At the DFT (PBE) level, trigonal Ni2Ag3 (P-3m1, no. 164) shows a net spin moment of 0.05 μ_B/atom.
According to DFT-LDA, trigonal vanadium(IV) selenide (P-3m1, no. 164) (+1.5% biaxial strain in the (0001) plane) has a net spin moment of 0.00 μ_B/atom.
At the LDA+U level, rhombohedral bismuth iron oxide (+3% uniaxial strain along [0001], other dimensions held) (remark: not the ground state) shows a net spin moment of 1.00 μ_B/atom. Experimentally, BiFeO3 (perovskite) has a saturation moment per atom of 0.01 μB (in a saturating field, 5 K, weak ferromagnetism of canted antiferromagnet, epitaxial film, SQUID magnetometry).
According to DFT (PBE), monoclinic chromous fluoride (P21/c, no. 14) (+1.5% uniaxial strain along [100]) has a net spin moment of 1.33 μ_B/atom.
According to PBE+U, orthorhombic Li2GdLaSi3 (Cmcm, no. 63) has a net spin moment of 1.01 μ_B/atom.
At the r²SCAN+rVV10 level, rhombohedral TiFeO3 (R3c, no. 161) shows a net spin moment of 0.80 μ_B/atom.
According to AM05, TiYAl2O6 (Imm2) has a net spin moment of 0.10 μ_B/atom.
At the DFT (PBE) level, tetragonal CdCoO2 (P4/mmm, no. 123) (remark: not the ground state) shows a net spin moment of 0.75 μ_B/atom.
According to DFT (PBE), a 2D slab of nickel monoselenide has a net spin moment of 0.40 μ_B/atom.
According to rev-vdW-DF2, orthorhombic ferrous telluride (Cmme, no. 67) has a net spin moment of 0.00 μ_B/atom.
At the PBE+D3(BJ) level, VReS4 (P-3m1) (+1.5% biaxial strain in the (0001) plane, other dimensions held) shows a net spin moment of 0.12 μ_B/atom.
According to DFT (PBEsol), Sr2NiMoO6 (Fm-3m) (+4.5% shear strain between [001] and [110]) (remark: doubtful) has a net spin moment of 0.20 μ_B/atom.
At the DFT (PBEsol) level, rhombohedral ScBi2FeO6 (R3, no. 146) (+2.25% biaxial strain in the (0001) plane, other dimensions held) (remark: not the ground state) shows a net spin moment of 0.50 μ_B/atom.
At the DFT (PBE) level, NiGa2Se4 (I-42m) (+0.5% biaxial strain in the (001) plane) shows a net spin moment of 0.28 μ_B/atom.
According to DFT-LDA, hexagonal SbVSe4 (P-6m2, no. 187) (spins alternating (0001) planes) has a net spin moment of 0.00 μ_B/atom.
At the r2SCAN meta-GGA level, rhombohedral Mo3IrO8 (R-3, no. 148) (-0.8% biaxial strain in the (0001) plane) shows a net spin moment of 0.42 μ_B/atom.
At the TASK level, antifluorite dipotassium hexabromorhenate (Fm-3m, no. 225) (remark: not the ground state) shows a net spin moment of 0.33 μ_B/atom.
At the DFT (PBE) level, cubic FeCoZnSi (F-43m, no. 216) (at 9 GPa) shows a net spin moment of 0.86 μ_B/atom.
According to DFT (PBE), tetragonal Ba2TiTaO6 (P4/mmm, no. 123) has a net spin moment of 0.02 μ_B/atom.
At the WC level, monoclinic PtPd4CoSi3 (Pm, no. 6) shows a net spin moment of 0.09 μ_B/atom.
According to DFT (PBEsol), stannite copper manganese tin sulfide (+0.75% biaxial strain in the (001) plane) has a net spin moment of 0.60 μ_B/atom. In experiments on unstrained Cu2MnSnS4 (I-42m), the saturation moment per atom is 0.5875 μB (in a saturating field, 1.4 K, vibrating-sample magnetometry).
According to DFT (PBEsol), awaruite (Ni3Fe) (+2% biaxial strain in the (001) plane) has a net spin moment of 1.17 μ_B/atom. Measurements on unstrained Ni3Fe (Cu3Au type, Pm-3m) find a saturation moment per atom of 1.2 μB (ordered, approximate).
According to LDA+U, rhombohedral SbFeO3 (R3c, no. 161) has a net spin moment of 0.00 μ_B/atom.
According to r²SCAN0, rhombohedral nickel(II) hexachlorostannate(IV) (R3, no. 146) has a net spin moment of 0.25 μ_B/atom.